{"formula": "cubic antiperovskite K3OI", "case": "under 6 GPa pressure", "xc": "GW (G₀W₀@PBEsol)", "calculated bandgap [eV]": 3.1}
{"formula": "marcasite FeTe2", "sg": "Pnnm", "xc": "PET-OMAD-S (machine-learned potential)", "Voigt–Reuss–Hill shear modulus [GPa]": 66.22, "E_VRH [GPa]": 163.6, "νH": 0.235, "vL (polycrystal) [km s⁻¹]": 4.785, "vt (polycrystal) [km s⁻¹]": 2.816, "ΘD (elastic) [K]": 338.9}
{"formula": "tetragonal PbTiO3", "xc": "GW (G₀W₀@LDA)", "calculated direct band gap [eV]": 3.946}
{"formula": "rock-salt NbC", "sg": "Fm-3m", "case": "at 3 GPa", "xc": "GGA-PBEsol", "electronic density of states near the Fermi level (within about 0.2 eV) [states/eV per atom]": 0.357, "mean Fermi velocity ⟨vF⟩ [10⁵ m/s]": 8.252, "ħω_p (directional average) [eV]": 7.638, "direction-averaged resistivity scaling figure of merit (ρ0λ) [10⁻¹⁶ Ω m²]": 7.020}
{"formula": "TiSi", "sg": "Fm-3m", "xc": "GGA-PBEsol", "electrical resistivity at 300 K [uOhm cm]": 50, "experimental value": "TiSi (Pnma): resistivity 63 μΩ cm (298 K)"}
{"formula": "layered LiNbO2", "case": "biaxial ε∥ = +1.5%, (0001) plane", "xc": "GGA-PBEsol", "remark": "without LO-TO splitting", "top zone-centre optical mode [1/cm]": 685}
{"formula": "fcc Ag", "case": "biaxial ε∥ = -2%, (001) plane", "xc": "SCC-DFTB (tight binding)", "electronic density of states near the Fermi level (within about 0.2 eV) [states/eV per atom]": 0.337, "mean Fermi velocity ⟨vF⟩ [10⁵ m/s]": 11.68, "E(ε) − E(0) [meV/atom]": 0.540, "mean biaxial stress (tension positive) [GPa]": -0.563}
{"formula": "Ga2AlAs3", "sg": "I-4m2", "xc": "GGA-PBEsol", "V/N [Å3/atom]": 23}
{"formula": "tetragonal BaO2", "sg": "I4/mmm", "case": "-2.4% biaxial strain in the (001) plane", "xc": "vdW-DF2", "remark": "without LO-TO splitting", "top zone-centre optical mode [1/cm]": 765, "experimental value": "unstrained BaO2 (I4/mmm): highest zone-centre phonon 843 cm⁻¹ (powder, Raman)"}
{"formula": "AlNbC2", "sg": "R-3m", "xc": "GGA-PBEsol", "enthalpy of formation [eV per atom]": -0.1}
{"formula": "antifluorite Li2S", "xc": "GGA-PBEsol", "B0 [GPa]": 42, "experimental value": "bulk modulus 52 GPa"}
{"formula": "antiperovskite Sr3NSb", "sg": "Pm-3m", "xc": "GGA-PBEsol", "lowest zone-centre optic mode frequency (negative when imaginary) [1/cm]": 77.42, "κl,avg (300 K) [W/mK]": 2.557, "average κL at 300 K (isotopically pure) [W/mK]": 2.565}
{"formula": "hexagonal HfB2", "case": "shear strain of +3% between the [1-100] and [11-20] directions", "xc": "GGA-PBEsol", "λ": 0.124, "300 K electron mean free path [nm]": 48.19}
{"formula": "NbVSi", "sg": "P3m1", "xc": "PET-OMAD-S (machine-learned potential)", "remark": "without LO-TO splitting", "top zone-centre optical mode [1/cm]": 465}
{"formula": "Ga", "sg": "Cmce", "case": "under 5 GPa pressure", "xc": "GGA-PBEsol", "lattice parameter a [Å]": 4.351, "lattice parameter c [Å]": 4.393, "crystal density [g/cm3]": 6.509, "average nearest-neighbor distance [Å]": 2.425, "minimum first-shell distance around Ga [Å]": 2.425, "largest Ga–ligand distance in the first coordination shell [Å]": 2.694, "experimental value": "Ga (A11, Cmce): a = 4.52 Å (293 K, on the paper's own axes); Ga (orthorhombic, Cmce) at ambient pressure: density 5.904 g/cm³ (302.8 K, solid)"}
{"formula": "PbSnSSe", "sg": "R3m", "xc": "PET-OMAD-S (machine-learned potential)", "remark": "without LO-TO splitting", "top zone-centre optical mode [1/cm]": 183}
{"formula": "Hf2Si", "sg": "I4/mcm", "case": "on the lattice of Ta2Si", "xc": "r²SCAN", "electronic density of states near the Fermi level (within about 0.2 eV) [states/eV per atom]": 0.351}
{"formula": "Ta2NbN3", "sg": "R32", "case": "biaxial ε∥ = +2.4%, (0001) plane", "xc": "GGA-PBEsol", "V/N [Å3/atom]": 11}
{"formula": "B1 ZnO", "xc": "GGA-PBEsol", "remark": "without LO-TO splitting", "top zone-centre optical mode [1/cm]": 236, "experimental value": "ZnO (P63mc): highest zone-centre phonon 551.7 cm⁻¹ (single crystal, 10 K, inelastic neutron scattering)"}
{"formula": "tetragonal CrB", "xc": "PET-OMAD-S (machine-learned potential)", "B0 [GPa]": 277, "experimental value": "CrB (Cmcm): bulk modulus 269 GPa (powder, X-ray diffraction under hydrostatic compression)"}
{"formula": "Sc2C", "sg": "P-3m1", "xc": "PET-OMAD-S (machine-learned potential)", "lowest zone-centre optic mode frequency (negative when imaginary) [1/cm]": 202.0}
{"formula": "Nb3Ir", "sg": "Pm-3n", "xc": "r²SCAN", "enthalpy of formation [eV per atom]": -0.5}
{"formula": "bcc W", "xc": "PET-OMAD-S (machine-learned potential)", "Voigt–Reuss–Hill shear modulus [GPa]": 118.9, "E_VRH [GPa]": 314.4, "stiffness matrix element C11 [GPa]": 439.1, "stiffness matrix element C12 [GPa]": 222.5, "stiffness matrix element C44 [GPa]": 126.6, "νH": 0.322, "experimental value": "shear modulus 160 GPa (isotropic-solid value), Young's modulus 410 GPa (wire), C11 501 GPa (cubic, single crystal, 293 K), C12 204.53 GPa (bcc, single crystal, 300 K, adiabatic), C44 151 GPa (bcc, single crystal, 298 K), Poisson's ratio 0.27 (polycrystal, 298 K)"}
{"formula": "sphalerite ZnSe", "xc": "GW (G₀W₀@PBE)", "calculated bandgap [eV]": 2.4, "experimental value": "band gap 2.58 eV (sphalerite, at Γ)"}